## rhombohedral Sb2Se3 (R-3m)
PBE+D3 results
Voigt–Reuss–Hill shear modulus: 22.42 GPa
E_Hill: 54.71 GPa
elastic stiffness coefficient c11: 90.17 GPa
elastic stiffness coefficient c12: 22.89 GPa
elastic stiffness coefficient c13: 18.27 GPa
elastic stiffness coefficient c33: 31.95 GPa

## ScVZn2 (P4/mmm)
SevenNet-l3i5 (machine-learned potential) results
Voigt–Reuss–Hill shear modulus: 29.60 GPa
E_Hill: 81.34 GPa
elastic stiffness coefficient c11: 118.2 GPa
elastic stiffness coefficient c12: 113.3 GPa
elastic stiffness coefficient c13: 100.9 GPa
elastic stiffness coefficient c33: 110.6 GPa

## Co2Hf (Fd-3m)
CHGNet 0.3.0 (machine-learned potential) results
Voigt–Reuss–Hill shear modulus: 33.60 GPa
E_Hill: 94.52 GPa
elastic stiffness coefficient c11: 215.3 GPa
elastic stiffness coefficient c12: 145.5 GPa
elastic stiffness coefficient c44: 32.74 GPa
Poisson's ratio (Voigt–Reuss–Hill average): 0.407
experiment: C11 = 256 GPa

## Cd3Pd (Pm-3m)
CHGNet 0.3.0 (machine-learned potential) results
Voigt–Reuss–Hill shear modulus: 11.22 GPa
E_Hill: 32.24 GPa
elastic stiffness coefficient c11: 95.35 GPa
elastic stiffness coefficient c12: 78.82 GPa
elastic stiffness coefficient c44: 13.78 GPa
Poisson's ratio (Voigt–Reuss–Hill average): 0.436

## ordered PbTe0.5S0.5 (R-3m)
DFT-PBE results
Voigt–Reuss–Hill shear modulus: 25.93 GPa
E_Hill: 65.22 GPa
elastic stiffness coefficient c11: 77.49 GPa
elastic stiffness coefficient c12: 24.57 GPa
elastic stiffness coefficient c13: 33.60 GPa

## YCd4PO4 (P4/mmm)
DFT-r2SCAN results
Voigt–Reuss–Hill shear modulus: 40.54 GPa
E_Hill: 107.2 GPa
elastic stiffness coefficient c11: 175.3 GPa
elastic stiffness coefficient c12: 96.64 GPa
elastic stiffness coefficient c13: 53.63 GPa

## BiCs2O4Sb (C2), C2 order with 33% unlike pairs
MACE-MPA-0+D3(BJ) (machine-learned potential) results
Voigt–Reuss–Hill shear modulus: 12.17 GPa
E_Hill: 31.27 GPa
highest phonon frequency at q = 0 for the cell used in the calculation: 583.5 cm⁻¹
energy relative to the C2 ordering with 100% unlike pairs: -3.222 meV atom⁻¹
Poisson's ratio (Voigt–Reuss–Hill average): 0.284
speed of sound (longitudinal, polycrystalline): 2.646 km s⁻¹

## perovskite F3KZn
WC results
Voigt–Reuss–Hill shear modulus: 36.14 GPa
E_Hill: 94.14 GPa
elastic stiffness coefficient c11: 135.6 GPa
elastic stiffness coefficient c12: 51.39 GPa
elastic stiffness coefficient c44: 32.63 GPa
experiment: shear modulus = 39.2 GPa (cubic perovskite, 295 K, Hill average of measured single-crystal elastic constants, ultrasonic pulse), C11 = 134.5 GPa, C12 = 52.7 GPa, C44 = 38.1 GPa

## AsB3P2 (Cm)
GFN1-xTB (tight binding) results
Voigt–Reuss–Hill shear modulus: 134.9 GPa
E_Hill: 315.4 GPa
Poisson's ratio (Voigt–Reuss–Hill average): 0.169
Vickers hardness (empirical model): 20.37 GPa
speed of sound (longitudinal, polycrystalline): 9.447 km s⁻¹
transverse elastic wave velocity in the polycrystal: 5.961 km s⁻¹

## GePdPt (Amm2)
PET-MAD-S 1.6 (machine-learned potential) results
Voigt–Reuss–Hill shear modulus: 29.08 GPa
E_Hill: 82.40 GPa
Poisson's ratio (Voigt–Reuss–Hill average): 0.417
speed of sound (longitudinal, polycrystalline): 3.881 km s⁻¹
transverse elastic wave velocity in the polycrystal: 1.467 km s⁻¹
ΘD (elastic): 199.5 K

## C3Ge2Pb5 (R3m)
PET-OMAD-S (machine-learned potential) results
Voigt–Reuss–Hill shear modulus: 17.49 GPa
E_Hill: 47.51 GPa
elastic stiffness coefficient c11: 80.45 GPa
elastic stiffness coefficient c12: 39.46 GPa
elastic stiffness coefficient c13: 41.12 GPa
elastic stiffness coefficient c33: 102.0 GPa

## GeMgO3 ilmenite
PET-OMat-S (machine-learned potential) results
Voigt–Reuss–Hill shear modulus: 90.51 GPa
E_Hill: 229.2 GPa
elastic stiffness coefficient c11: 331.6 GPa
elastic stiffness coefficient c12: 124.9 GPa
elastic stiffness coefficient c13: 76.90 GPa
elastic stiffness coefficient c33: 266.7 GPa

## K2La2O10V3 (I4/mmm)
CHGNet 0.3.0 (machine-learned potential) results
Voigt–Reuss–Hill shear modulus: 27.69 GPa
E_Hill: 73.40 GPa
elastic stiffness coefficient c11: 139.7 GPa
elastic stiffness coefficient c12: 44.59 GPa
elastic stiffness coefficient c13: 50.13 GPa
elastic stiffness coefficient c33: 80.99 GPa

## In4NP3 (P-43m)
DFT (LDA) results
Voigt–Reuss–Hill shear modulus: 34.21 GPa
E_Hill: 90.16 GPa
elastic stiffness coefficient c11: 113.3 GPa
elastic stiffness coefficient c12: 67.01 GPa
elastic stiffness coefficient c44: 44.44 GPa
Poisson's ratio (Voigt–Reuss–Hill average): 0.318

## cubic ReO3 (Pm-3m)
PET-MAD-S 1.6 (machine-learned potential) results
Voigt–Reuss–Hill shear modulus: 130.9 GPa
E_Hill: 335.3 GPa
elastic stiffness coefficient c11: 619.4 GPa
elastic stiffness coefficient c12: 72.98 GPa
elastic stiffness coefficient c44: 76.02 GPa
Poisson's ratio (Voigt–Reuss–Hill average): 0.281
experiment: shear modulus = 125.76 GPa (cubic, 293 K, Hill average from single-crystal elastic constants, resonance), C11 = 570 GPa (ReO3 type, single crystal, 303 K, free vibration resonance), C12 = 7 GPa (ReO3 type, single crystal, 303 K, free vibration resonance), C44 = 68 GPa (ReO3 type, single crystal, 303 K, free vibration resonance), Poisson's ratio = 0.235 (cubic, 293 K, Hill average from single-crystal elastic constants, resonance)

## C5HfSi4 (P3m1)
GFN1-xTB (tight binding) results
Voigt–Reuss–Hill shear modulus: 45.05 GPa
E_Hill: 124.2 GPa
elastic stiffness coefficient c11: 330.9 GPa
elastic stiffness coefficient c12: 105.8 GPa
elastic stiffness coefficient c13: 79.68 GPa